K2AgAs3Se6 (P21/c): theory against experiment

Volume
- calculated, r2SCAN+rVV10: 27.83 Å³/atom
- lab: 27.89 Å³/atom (diffraction)